Calculated properties

Ag2ZnSiO4 [Pc]; r2SCAN; atomic volume 13 Å³ per atom; vs measured: volume = 12.98 Å³/atom (diffraction)
tetragonal Gd2BiN [P4/nmm]; r2SCAN; ρ 9.22 g/cm³; formation energy with respect to competing phases 5 meV per atom; E_coh per atom 5.21 eV per atom; DOS at the Fermi level 0.07 per eV per atom
hexagonal La12Ni23Rh36Ga [P-6m2]; r2SCAN; atomic volume 16 Å³ per atom
tetragonal TlGaTe2(110) surface [I4/mcm]; r2SCAN+rVV10; surface energy 0.3 J/m^2
tetragonal LaMgIn5 [P4/mmm]; r2SCAN; incompressibility 47 GPa
tetragonal ordered BeSn0.5Si0.5P2 [I-4]; HSE06; calculated band gap Eg 1.6 eV
monoclinic Ag2ZnSiSe4 [Pc]; HSE06; calculated band gap Eg 2.1 eV
BaSeO4 [Pnma]; r2SCAN+rVV10; ρ 5.02 g/cm³; formation energy with respect to competing phases -155 meV per atom; E_coh per atom 4.65 eV per atom
rhombohedral NaNbO3(02-21) surface [R3c]; r2SCAN+rVV10; surface energy 1.2 J/m^2
orthorhombic Cu6ZnIn [Pmm2]; r2SCAN; calculated band gap Eg 0.0 eV
cubic Ag [Im-3m], spin polarization neglected; r2SCAN; atomic volume 17 Å³ per atom; vs measured: Ag (Fm-3m): volume = 16.87 Å³/atom (diffraction)
monoclinic Mg3Se2S [Cc], substitutional nickel on the magnesium site (Ni_Mg); r2SCAN+rVV10, against HSE06's band edges; EC − ED 3.11 eV; acceptor ionization energy 2.92 eV; trap depth of the deepest defect level, relative to the nearest band edge 0.93 eV